First-principles data

In2GeSiSe2 (space group R3m)
functional: HSE06+D3
average volume per atom: 26 Å³/atom

Ni3CdZn2Al12 intermetallic (space group P4/mmm)
functional: r2SCAN meta-GGA
ΔHf: -0.2 eV atom⁻¹

dreyerite (BVO)
functional: r2SCAN+U
computed electronic band gap: 2.9 eV

ZrPtBe (space group Pnma)
functional: r2SCAN meta-GGA
imaginary part of the interband dielectric function averaged over 800–2500 nm: 35.8
average 700–1350 nm optical absorption per particle volume for a small spherical nanoparticle in water: 5.0 μm² per μm³
average 400–700 nm optical absorption per particle volume for a small spherical nanoparticle in water: 16.2 μm² per μm³

LiAg4 intermetallic (space group I4/mmm)
functional: r2SCAN meta-GGA
net spin moment: 0.0 μB/atom

arsenic monoselenide (AsSe) (space group Cmcm)
functional: rev-vdW-DF2
net spin moment: 0.0 μB/atom

bismuth copper rhodium selenide Bi6CuRh7Se10 (space group R-3), temperature: 300
functional: Boltzmann equation in PET-MAD, on a structure that the potential relaxed and DFT didn't
MLIP-BTE ⟨κ_lat⟩ at room temperature: 1.15 W/m-K
largest principal value of the lattice thermal conductivity tensor at room temperature (machine learning interatomic potential, phonon BTE): 1.19 W/m-K
lowest principal lattice thermal conductivity (LTC) at room temperature from a phonon BTE calculation with a machine learning potential (MLP): 1.09 W/m-K
κL,max/κL,min at room temperature (MLIP, BTE): 1.09
isotopically pure mean κL at room temperature (MLIP, BTE): 1.16 W/m-K
MLIP-predicted mean relative line width of the phonon modes at room temperature from the Peierls-Boltzmann equation: 4.89 %

CsHoCoSe3 (space group Cmcm)
functional: r2SCAN+rVV10
remark: 4f moments left out
largest atomic magnetic moment: 2.30 μ_B
μ_0M_s: 0.00 T
lowest energy among non-FM spin configurations, referenced to FM: -53 meV per magnetic atom

AuBe2 intermetallic (space group I4/mmm), (110) slab
functional: DFT (PBEsol)
workfunction: 5.2 eV

(131)-oriented orthorhombic bismuth titanate surface (space group Aea2)
functional: r2SCAN meta-GGA
surface energy γ: 0.9 J/m^2

AlV6S12 (space group Imm2)
functional: r2SCAN meta-GGA
computed electronic band gap: 0.4 eV

nickel(II) oxide (NiO) (space group Fm-3m)
functional: harmonic phonons (r2SCAN+U, with PBEsol+U's Born charges)
lowest optical phonon frequency at Γ from r2SCAN+U (negative if imaginary): 380 cm^-1
highest zone-centre mode frequency from r²SCAN+U, neglecting LO–TO splitting: 395 cm^-1
wavenumber of the softest cell-doubling mode from r²SCAN+U (negative when imaginary): 182 cm^-1
imaginary soft-mode frequency from r2SCAN with a Hubbard U correction (most negative value, 0 if none): 0 cm^-1
maximum phonon frequency (r2SCAN+U): 577 cm^-1
centroid of the r2SCAN+U phonon DOS: 325 cm^-1
experiment: highest zone-centre phonon = 399 cm⁻¹ (at room temperature, by infrared reflectivity, on a single crystal)

In3AsP2 (space group Imm2)
functional: r2SCAN meta-GGA
bulk elastic modulus: 65 GPa

PtVB5P6O26 (space group Pnc2), (001) surface
functional: r2SCAN meta-GGA
remark: may be polar
surface energy γ: 2.3 J/m^2

Co2MnGe (space group Fm-3m)
functional: r2SCAN meta-GGA
bulk elastic modulus: 212 GPa

BeHgSi2As4 (space group I-4)
functional: HSEsol
high-frequency dielectric constant ε∞: 11.28
frequency of the lowest Γ-point optical mode: 65 cm^-1
maximum phonon frequency ω_max at Γ (with NAC): 500 cm^-1

SnSbP (space group Pbam)
functional: HSE06 hybrid DFT
computed direct band gap: 0.94 eV

calcium lanthanum oxide Ca3LaO4 (space group I4132)
functional: r2SCAN meta-GGA
633 nm reflectivity contrast between light polarizations: 0 points
imaginary part of the interband dielectric function averaged over 800–2500 nm: 7.7
average 700–1350 nm optical absorption per particle volume for a small spherical nanoparticle in water: 36.7 μm² per μm³
average 400–700 nm optical absorption per particle volume for a small spherical nanoparticle in water: 9.7 μm² per μm³

Ir4Ga3Al intermetallic (space group P4/mmm)
functional: r2SCAN meta-GGA
computed electronic band gap: 0.0 eV

Er4HfAs2Se2S (space group Immm)
functional: r2SCAN+rVV10, from the optical spectrum
intraband plasma frequency: 4.95 eV

osmium diantimonide (OsSb2) (space group Pnnm), element: Sb
functional: r2SCAN+rVV10, harmonic
one-dimensional root-mean-square displacement of antimony at 298 K from dispersion-corrected r2SCAN: 0.061 Å

lead actinium oxide Pb2Ac2O7 (space group Fd-3m)
functional: r2SCAN meta-GGA
calculated density: 9.22 g/cc
E_coh: 5.27 eV atom⁻¹

Zr3B4S (space group P-6m2)
functional: phonons alone in r2SCAN, at 300 K
r2SCAN electron mean free path at room temperature: 28.5 nm

Re4RuAl3 intermetallic (space group P4/mmm)
functional: DFT (PBEsol)
calculated density: 13.83 g/cc
density of states at the Fermi level: 0.52 per eV per atom